At the HSE06 level, ZnMg2K3As3O12 (No. 5) shows an average distance from Mg to its 4 nearest neighbors of 1.947 Å and an average distance from Zn to its 4 nearest neighbors of 1.963 Å. According to r2SCAN, Ga3ZnIr4Ca2 (No. 115) has a density of electronic states g(E) within roughly 0.4 eV on either side of the Fermi level of 0.357 states/eV per atom. At the HSE06 level, Zn3CdSe2Te2 (No. 38) shows a theoretical largest gap near EF of 1.569 eV and a theoretical energy of the lowest unoccupied state relative to the highest occupied state of 1.569 eV. At the GW (G0W0 from HSE06) level, Al4GaInP2Sb4 (No. 8) shows a theoretical VBM–CBM gap of 1.6 eV. According to r2SCAN, TlCdBr3 (Pnma) has an average volume per atom of 31 Å^3/atom. In experiments on it, the volume is 29.86 Å³/atom (diffraction). According to r2SCAN, Nb2Ta6CN3 (No. 10) has a density of electronic states g(E) within roughly 0.4 eV on either side of the Fermi level of 0.399 states/eV per atom. According to HSE12, a Cd substitutional on Zn in ZnNa2Ge2Se6 (No. 69) (1 in 4) has a theoretical largest gap near EF of 2.766 eV and a theoretical energy of the lowest unoccupied state relative to the highest occupied state of 2.766 eV. Experimentally, undoped ZnNa2Ge2Se6 (tetragonal) has a band gap of 2.36 eV. At the PBEsol level, Y2Si3Ge3 (No. 12) shows an enthalpy of formation of -0.5 eV atom⁻¹.